Calculated properties

Q: What does PBEsol give for Zr₂Hf₃Si₄N in No. 160?
A: The density of states within about 0.2 eV of the Fermi energy is 0.442 states/eV per atom.

Q: What does SevenNet-0 (machine-learned potential) give for β-TaNO in P21/c?
A: The volume is 11 Å^3/atom.
In experiments on it, the volume is 10.76 Å³/atom (diffraction).

Q: What does PBE give for Sr2Ni2In in C2/c?
A: The maximum atom-resolved spin moment is 0.000 μB.

Q: What does PBE+D3(BJ) give for Ti₃Se₄Te₂ in No. 164?
A: The volume is 22 Å^3/atom.